Relaxed structures from a DFT study of K on Sb's site in Sb2S3 (Pnma)

They can include metastable forms and reference structures, such as a clean host or a free molecule. Learned potentials proposed many of the starting structures, and made any amorphous part.

A periodic cell (KS36Sb23, charge -2), relaxed in DD-RSH-CAM:
60
Lattice="0 0 -11.2231 0 -11.4668 0 -11.522 0 0" pbc="T T T"
Sb -5.754 -6.959 -10.511
Sb -9.673 -6.844 -10.425
Sb -1.837 -6.842 -10.433
S -9.625 -1.434 -10.158
S -1.947 -1.438 -10.153
S -5.784 -1.454 -10.118
S -9.576 -9.147 -9.591
S -1.955 -9.148 -9.59
S -5.765 -9.174 -9.533
Sb -0.021 -2.548 -8.965
Sb -3.87 -2.551 -8.887
Sb -7.699 -2.545 -8.886
S -3.82 -6.233 -8.753
S -0.006 -6.212 -8.841
S -7.707 -6.236 -8.742
S -7.721 -0.563 -7.36
S -3.824 -0.569 -7.36
S -0.007 -0.607 -7.353
K -11.519 -8.807 -7.201
Sb -7.679 -8.137 -7.067
Sb -3.829 -8.132 -7.071
S -5.769 -3.421 -6.665
S -9.608 -3.47 -6.582
S -1.912 -3.47 -6.585
S -5.752 -7.089 -5.887
S -9.357 -7.097 -5.704
S -2.153 -7.092 -5.708
Sb -9.59 -1.209 -5.606
Sb -5.771 -1.217 -5.622
Sb -1.95 -1.21 -5.614
Sb -11.514 -4.581 -4.884
Sb -7.717 -4.61 -4.867
Sb -3.796 -4.612 -4.861
S -7.709 -10.071 -4.563
S -3.846 -10.075 -4.562
S -0.01 -10.111 -4.479
S -7.667 -2.301 -3.9
S -3.862 -2.3 -3.904
S -0.002 -2.332 -3.89
Sb -9.59 -8.922 -3.364
Sb -1.964 -8.932 -3.365
Sb -5.78 -9.015 -3.203
S -5.751 -5.207 -3.09
S -9.583 -5.141 -3.11
S -1.927 -5.14 -3.111
S -5.771 -11.016 -1.769
S -9.598 -10.917 -1.769
S -1.941 -10.92 -1.762
Sb -5.741 -3.208 -1.621
Sb -9.559 -3.115 -1.626
Sb -1.924 -3.114 -1.626
S -7.629 -8.07 -1.087
S -3.91 -8.067 -1.085
S -0.005 -7.985 -1.041
S -11.504 -4.175 -0.399
S -7.673 -4.235 -0.346
S -3.807 -4.232 -0.343
Sb -0.013 -10.227 -0.072
Sb -7.717 -10.27 -0.032
Sb -3.829 -10.265 -0.021

A periodic cell (KS36Sb23, charge -1, net moment 1 μB), relaxed in DD-RSH-CAM:
60
Lattice="0 0 -11.2231 0 -11.4668 0 -11.522 0 0" pbc="T T T"
Sb -5.737 -7.018 -10.551
Sb -9.657 -6.793 -10.402
Sb -1.831 -6.799 -10.421
S -9.645 -1.416 -10.154
S -5.794 -1.463 -10.11
S -1.951 -1.443 -10.143
S -9.649 -9.169 -9.671
S -1.851 -9.173 -9.671
S -5.761 -9.219 -9.522
Sb -0.024 -2.554 -8.967
Sb -3.875 -2.559 -8.878
Sb -7.715 -2.541 -8.886
S -11.52 -6.212 -8.824
S -7.74 -6.296 -8.71
S -3.77 -6.319 -8.724
S -7.735 -0.565 -7.35
S -3.826 -0.576 -7.351
S -0.014 -0.62 -7.337
K -11.506 -8.852 -7.234
Sb -7.681 -8.217 -7.072
Sb -3.837 -8.233 -7.069
S -5.78 -3.425 -6.66
S -9.613 -3.478 -6.561
S -1.918 -3.48 -6.569
S -5.749 -7.158 -5.921
S -9.359 -7.158 -5.687
S -2.144 -7.162 -5.704
Sb -9.602 -1.213 -5.602
Sb -5.779 -1.223 -5.623
Sb -1.954 -1.217 -5.61
Sb -11.513 -4.564 -4.865
Sb -7.709 -4.588 -4.839
Sb -3.807 -4.588 -4.837
S -7.715 -10.086 -4.521
S -3.816 -10.107 -4.523
S -0.006 -10.053 -4.5
S -7.663 -2.297 -3.883
S -3.877 -2.297 -3.892
S -0.008 -2.328 -3.863
Sb -9.583 -8.798 -3.488
Sb -1.957 -8.795 -3.519
Sb -5.775 -9.006 -3.165
S -5.757 -5.221 -3.071
S -9.58 -5.139 -3.095
S -1.94 -5.137 -3.098
S -5.757 -11.031 -1.765
S -9.641 -10.87 -1.776
S -1.868 -10.87 -1.75
Sb -5.749 -3.225 -1.592
Sb -9.562 -3.114 -1.605
Sb -1.936 -3.116 -1.599
S -7.596 -8.072 -1.078
S -3.918 -8.066 -1.058
S -11.512 -7.798 -1.142
S -11.509 -4.173 -0.382
Sb -11.509 -10.02 -0.25
S -7.682 -4.245 -0.319
S -3.811 -4.249 -0.313
Sb -7.699 -10.291 -0.049
Sb -3.788 -10.285 -0.026

A periodic cell (KS36Sb23), relaxed in DD-RSH-CAM:
60
Lattice="0 0 -11.2231 0 -11.4668 0 -11.522 0 0" pbc="T T T"
Sb -7.688 -10.236 -11.187
Sb -2.079 -7.081 -10.612
Sb -5.728 -6.907 -10.553
Sb -9.514 -6.875 -10.302
S -1.947 -1.455 -10.127
S -9.645 -1.436 -10.143
S -5.777 -1.435 -10.131
S -1.955 -9.267 -9.592
S -5.77 -9.156 -9.577
S -9.546 -9.181 -9.528
Sb -0.004 -2.55 -8.908
Sb -7.699 -2.483 -8.859
Sb -3.869 -2.531 -8.864
S -3.84 -6.306 -8.815
S -7.524 -6.22 -8.833
S -10.725 -6.187 -8.074
Sb -7.647 -8.222 -7.326
S -3.839 -0.561 -7.332
S -0.007 -0.621 -7.308
S -7.703 -0.509 -7.329
K -0.132 -9.01 -7.247
Sb -3.872 -8.204 -7.08
S -1.925 -3.461 -6.564
S -9.582 -3.384 -6.553
S -5.778 -3.409 -6.601
S -9.667 -6.892 -6.423
S -5.83 -7.102 -5.979
S -2.166 -7.146 -5.758
Sb -9.6 -1.159 -5.563
Sb -5.749 -1.175 -5.609
Sb -1.947 -1.233 -5.55
Sb -11.497 -4.55 -4.852
Sb -7.653 -4.511 -4.859
Sb -3.783 -4.582 -4.838
S -3.919 -10.051 -4.614
S -7.764 -9.844 -4.63
S -0.045 -10.066 -4.45
S -3.848 -2.297 -3.855
S -0.001 -2.308 -3.863
S -7.667 -2.282 -3.833
Sb -1.988 -8.844 -3.493
Sb -5.835 -8.905 -3.391
Sb -9.712 -8.918 -3.131
S -9.596 -5.201 -3.125
S -5.753 -5.205 -3.097
S -1.899 -5.175 -3.107
S -9.579 -10.946 -1.79
S -1.983 -10.945 -1.817
S -5.76 -10.849 -1.803
Sb -9.582 -3.236 -1.565
Sb -5.726 -3.239 -1.592
Sb -1.889 -3.194 -1.551
S -0.014 -8.07 -1.078
S -7.728 -8.026 -1.036
S -3.775 -8.006 -0.999
S -11.495 -4.298 -0.302
S -7.651 -4.278 -0.31
S -3.78 -4.307 -0.309
Sb -3.829 -10.374 -0.109
Sb -0.098 -10.318 -0.144
